formula  space group  system  method  remark  result  measured
AuLaNi$_{4}$  P$\bar{6}$m2, hexagonal  lattice fixed to that of LaNi$_{4}$Cu  DFT-PBEsol  -  density of states within about 0.2 eV of the Fermi level 0.917 states/eV per atom; spin polarisation near the Fermi level -35.71 %; largest spin moment on one atom 0.259 μB  -
Si  Pm$\bar{3}$m, cubic  (111) plane strained biaxially by -2%  r2SCAN+D3(BJ)  -  density of states within about 0.2 eV of the Fermi level 0.370 states/eV per atom; mean Fermi velocity 13.91 10⁵ m/s; energy relative to the unstrained cell 4.493 meV/atom; mean in-plane stress, positive in tension -1.178 GPa  -
VSnS2Se2  P3m1  +2% biaxial strain in the (0001) plane, other dimensions held  PBE+D3(BJ)  -  density of states within about 0.2 eV of the Fermi level 0.473 states/eV per atom; spin polarisation near the Fermi level 81.12 %; largest spin moment on one atom 1.245 μB; energy relative to the unstrained cell 7.517 meV/atom; mean in-plane stress, positive in tension 2.645 GPa  -
fcc W  -  -  DFT-r2SCAN  -  density of states within about 0.2 eV of the Fermi level 1.222 states/eV per atom; mean Fermi velocity 4.835 10⁵ m/s  -
ordered Ta$_{0.5}$Nb$_{0.5}$Al$_{3}$  P4/mmm, tetragonal  (001) biaxial strain, ε$_{∥}$ = +1%, ε$_{⊥}$ = 0  WC  -  density of states within about 0.2 eV of the Fermi level 0.135 states/eV per atom  -
CrFeN$_{2}$  P$\bar{4}$m2, tetragonal  -  DFT-r2SCAN  -  density of states within about 0.2 eV of the Fermi level 0.465 states/eV per atom; mean Fermi velocity 3.839 10⁵ m/s; spin polarisation near the Fermi level 9.13 %; largest spin moment on one atom 1.826 μB  -
MnRh3B2C2  P-6m2  -  MS2  -  density of states within about 0.2 eV of the Fermi level 0.278 states/eV per atom  -
Cu$_{2}$Mn$_{3}$PtSb$_{3}$  P3m1, trigonal  -  DFT-PBEsol  -  density of states within about 0.2 eV of the Fermi level 0.396 states/eV per atom; spin polarisation near the Fermi level -12.26 %; largest spin moment on one atom 3.912 μB  -
CrMoN$_{2}$  P6$_{3}$/mmc, hexagonal  (0001) plane strained biaxially by +1.2%  DFT-PBEsol  -  density of states within about 0.2 eV of the Fermi level 0.629 states/eV per atom; energy relative to the unstrained cell 5.355 meV/atom; mean in-plane stress, positive in tension 8.030 GPa  -
Fe$_{2}$LiO$_{4}$Sc  P4/mmm, tetragonal  -  AM05  -  density of states within about 0.2 eV of the Fermi level 0.431 states/eV per atom; spin polarisation near the Fermi level -57.72 %; largest spin moment on one atom 2.441 μB  -
MoReS4  P-6m2  -  PBE+D3(BJ)  -  density of states within about 0.2 eV of the Fermi level 0.567 states/eV per atom  -
FeNi$_{5}$  P$\bar{3}$m1, trigonal  at a pressure of 6 GPa  DFT-PBEsol  -  density of states within about 0.2 eV of the Fermi level 1.350 states/eV per atom; spin polarisation near the Fermi level -73.99 %; largest spin moment on one atom 2.522 μB  -
C$_{2}$HfTa  P4/mmm, tetragonal  -  LAK  -  density of states within about 0.2 eV of the Fermi level 0.241 states/eV per atom; mean Fermi velocity 8.921 10⁵ m/s  -
GaNaSSe  P3m1, trigonal  lattice fixed to that of AgGaSSe  TPSS  -  density of states within about 0.2 eV of the Fermi level 0.679 states/eV per atom  -
delta′-Al$_{3}$Li  -  -  DFT-PBE  -  density of states within about 0.2 eV of the Fermi level 0.325 states/eV per atom; mean Fermi velocity 11.55 10⁵ m/s  -
AsB$_{2}$GaSb$_{2}$  P3m1, trigonal  -  DFT (LDA)  -  density of states within about 0.2 eV of the Fermi level 0.163 states/eV per atom  -
Si5C  I-4m2  -2% uniaxial strain along [001]  GFN1-xTB (tight binding)  -  density of states within about 0.2 eV of the Fermi level 0.056 states/eV per atom; energy relative to the unstrained cell 2.456 meV/atom; uniaxial stress, positive in tension -2.190 GPa  -
CNTaV  R3m, rhombohedral  -  WC  -  density of states within about 0.2 eV of the Fermi level 0.428 states/eV per atom; mean Fermi velocity 4.662 10⁵ m/s  -
CCrNTi  P4/mmm, tetragonal  -  DFT-PBE  not the ground state  density of states within about 0.2 eV of the Fermi level 0.571 states/eV per atom; mean Fermi velocity 3.029 10⁵ m/s; spin polarisation near the Fermi level 53.70 %; largest spin moment on one atom 2.199 μB  -
CaP$_{4}$Pd$_{4}$Zr  C2/m, monoclinic  (100) plane strained biaxially by +0.5%  PW91  -  density of states within about 0.2 eV of the Fermi level 0.343 states/eV per atom  -
Ir$_{2}$PdPtSi$_{4}$  Pm, monoclinic  (001) plane strained biaxially by +0.8%  optB86b-vdW  -  density of states within about 0.2 eV of the Fermi level 0.170 states/eV per atom  -
Re2N  P63/mmc  -  DFT-PBE  -  density of states within about 0.2 eV of the Fermi level 0.377 states/eV per atom  -
Sb$_{2}$Se  P4/nmm, tetragonal  -  DFT (LDA)  -  density of states within about 0.2 eV of the Fermi level 0.442 states/eV per atom  -
PbSn  R-3m  -  rSCAN  -  density of states within about 0.2 eV of the Fermi level 0.488 states/eV per atom; mean Fermi velocity 14.11 10⁵ m/s  -
CuZn  P4mm, tetragonal  -  PW91  doubtful  density of states within about 0.2 eV of the Fermi level 0.237 states/eV per atom  -
IrRu$_{5}$  R32, rhombohedral  -1% [11$\bar{2}$0] uniaxial strain  DFT-r2SCAN  -  density of states within about 0.2 eV of the Fermi level 0.812 states/eV per atom; energy relative to the unstrained cell 2.444 meV/atom; uniaxial stress, positive in tension -5.487 GPa  -
CuZr  Cm, monoclinic  (010) plane strained biaxially by -1.5%  DFT-PBEsol  -  density of states within about 0.2 eV of the Fermi level 0.988 states/eV per atom; energy relative to the unstrained cell 4.541 meV/atom; mean in-plane stress, positive in tension -2.960 GPa  -
CoNi3  I4/mmm  +3% uniaxial strain along [001]  DFT-PBEsol  -  density of states within about 0.2 eV of the Fermi level 1.255 states/eV per atom; mean Fermi velocity 2.652 10⁵ m/s; spin polarisation near the Fermi level -73.68 %; largest spin moment on one atom 1.739 μB; energy relative to the unstrained cell 5.545 meV/atom; uniaxial stress, positive in tension 6.121 GPa  unstrained CoNi3 (alloy, Fm-3m): ordered moment = 1.9 μB (for Co, neutron diffuse scattering)
MoSbI  P-6m2  at 1.5 GPa  DFT-PBE  -  density of states within about 0.2 eV of the Fermi level 1.031 states/eV per atom  -
WSiC2  P63mc  -  optB88-vdW  -  density of states within about 0.2 eV of the Fermi level 0.359 states/eV per atom  -
Co$_{2}$Fe$_{3}$Ni  P4/mmm, tetragonal  -  DFT-PBE  -  density of states within about 0.2 eV of the Fermi level 1.041 states/eV per atom; spin polarisation near the Fermi level -71.38 %; largest spin moment on one atom 2.789 μB  -
Ca$_{2}$NbO$_{6}$Ti  P4/mmm, tetragonal  -  DFT-r2SCAN  -  density of states within about 0.2 eV of the Fermi level 0.194 states/eV per atom  -